RuPtNi2 [R-3m], on the lattice of CoPtNi2 by DFT-PBEsol → density of states within about 0.2 eV of the Fermi level 1.231 states/eV per atom, mean Fermi velocity 3.399 10⁵ m/s
La₃BiAl₂O₉ [P4/mmm] by vdW-DF (remark: doubtful) → density of states within about 0.4 eV of the Fermi level 0.333 states/eV per atom
niobium oxytrichloride [P4$_2$/mnm], under 1.5 GPa pressure by rev-vdW-DF2 → mean electron mass 1.05 m_e
Al5P2As2Sb [I-4m2] by r²SCAN+rVV10 (remark: doubtful) → mean electron mass 0.44 m_e
Pb$_3$Sb [Pmmm] by DFT-PBE → density of states within about 0.2 eV of the Fermi level 0.566 states/eV per atom
tungsten trioxide [P$\bar{4}$2$_1$m] by DFT (LDA) → volume 13.6 Å³/atom; vs measured: WO3 (P21/c): volume = 13.22 Å³/atom (diffraction)
InAl$_3$P$_4$ [R3m], +0.75% equibiaxial strain in (10$\bar{1}$0) by DFT-PBE → hole mass (harmonic mean over directions) 0.347 m_e, energy relative to the unstrained cell 1.155 meV/atom, mean in-plane stress, positive in tension 1.125 GPa
GeSi$_5$ [Pm] by GFN1-xTB (tight binding) (remark: doubtful: the gap is so narrow that the bands may be inverted) → mean electron mass 0.33 m_e
HgZnS$_2$ [R3m] by SevenNet-l3i5+D3(BJ) (machine-learned potential) → energy of formation -0.51 eV/atom
DyFe10Si2 [Immm] by DFT-PBE → volume 12.6 Å³/atom
YLu$_2$F$_9$ [P$\bar{3}$m1], under uniaxial strain of +1% in the [11$\bar{2}$0] direction by DFT-PBEsol (remark: doubtful) → lattice constant a 3.875 Å, lattice constant c 12.85 Å, mean distance to the nearest neighbour 2.206 Å, shortest distance from Lu to its first shell of neighbours 2.132 Å, longest distance from Lu to its first shell of neighbours 2.297 Å
TiRuTe [F$\bar{4}$3m], +4.5% equibiaxial strain in (111) by DFT-PBEsol → volume 19.5 Å³/atom